Simulation summary

## VRuNiSi3 [Pmm2]
HSE results
remark: doubtful: it includes the strain energy of another functional's geometry
heat of formation: -0.43 eV atom⁻¹

## HfPt2Se6 [No. 12]
rev-vdW-DF2 results
heat of formation: -0.65 eV atom⁻¹

## HfZrSe6 [Pm]
LDA results
remark: doubtful: it includes the strain energy of another functional's geometry
heat of formation: -1.06 eV atom⁻¹

## SrCaAgMg [No. 2]
r²SCAN results
heat of formation: -0.16 eV atom⁻¹

## TiMo5Ir2 [No. 115]
r²SCAN results
heat of formation: -0.25 eV atom⁻¹

## Sr2ZnNSb [No. 11]
GGA-PBEsol results
heat of formation: -0.80 eV atom⁻¹

## LiBiO2 [No. 194]
HSE results
heat of formation: -1.28 eV atom⁻¹

## Nb4GaC2 [No. 166]
GGA-PBEsol results
heat of formation: -0.55 eV atom⁻¹

## ordered MgIn0.75Ga0.25 [No. 123]
r²SCAN results
heat of formation: -0.13 eV atom⁻¹

## In4Al3P4As3 [No. 160]
r²SCAN results
heat of formation: -0.48 eV atom⁻¹

## SrGaTaS5 [No. 15]
MACE-MPA-0 (machine-learned potential) results
heat of formation: -1.09 eV atom⁻¹

## Ba2CaMoO6 [No. 87]
GGA-PBEsol results
heat of formation: -2.79 eV atom⁻¹

## D022 VPt3 [I4/mmm]
MACE-MPA-0 (machine-learned potential) results
heat of formation: -0.46 eV atom⁻¹
experiment: formation enthalpy = -110 kJ/mol (direct synthesis calorimetry at 1473 K)

## Ni2Ag4Cu3Sn3 [No. 156]
PET-OMat-S (machine-learned potential) results
heat of formation: 0.09 eV atom⁻¹

## Ru3Pd3Al5In [No. 35]
r²SCAN results
heat of formation: -0.78 eV atom⁻¹

## Mn2Fe5Pd3 [No. 10]
HSE results
remark: doubtful
heat of formation: -0.18 eV atom⁻¹

## ScCuGa2 [No. 63]
r2SCAN+SOC results
heat of formation: -0.53 eV atom⁻¹

## Co3AgCu4 [No. 25]
SevenNet-l3i5 (machine-learned potential) results
heat of formation: 0.16 eV atom⁻¹

## Sc3Cu2Li [No. 123]
r²SCAN results
heat of formation: -0.13 eV atom⁻¹

## Sr4In2N [No. 141]
SOGGA results
remark: doubtful: it includes the strain energy of another functional's geometry
heat of formation: -0.53 eV atom⁻¹

## Au2Te2Se [No. 12]
r²SCAN results
remark: doubtful: the cells may differ in a second way, such as a distortion that only some of them made, so their differences needn't come from the stated change
heat of formation: 0.00 eV atom⁻¹

## Mn6CN2 [P-31m]
HSE results
remark: doubtful
heat of formation: 0.09 eV atom⁻¹

## Rb2FeO4 [No. 63]
GGA-PBEsol results
heat of formation: -1.45 eV atom⁻¹

## Te2As2Se [No. 166]
r2SCAN+D3(BJ) results
heat of formation: -0.05 eV atom⁻¹

## Sn8Ge3C5 [No. 6]
GGA-PBEsol results
heat of formation: 0.63 eV atom⁻¹

## CaSiF6 [No. 148]
HSE results
heat of formation: -3.67 eV atom⁻¹
experiment: CaSiF6 (tetragonal): formation enthalpy = -2824 kJ/mol (298.15 K)

## Ni3Sn2Sb [Cmcm]
GGA-PBEsol results
heat of formation: -0.34 eV atom⁻¹

## Mg2Y2MnS6 [C2/m]
MACE-MPA-0 (machine-learned potential) results
heat of formation: -1.54 eV atom⁻¹

## TaMo2C2 [No. 166]
GGA-PBEsol results
heat of formation: -0.34 eV atom⁻¹

## Zr3SSe3Te2 [No. 8]
rev-vdW-DF2 results
heat of formation: -1.26 eV atom⁻¹

## Sr3Bi2 [No. 167]
r²SCAN results
heat of formation: -1.04 eV atom⁻¹

## Hf3TiC2S2 [No. 187]
PET-MAD-S 1.6 (machine-learned potential) results
heat of formation: -1.50 eV atom⁻¹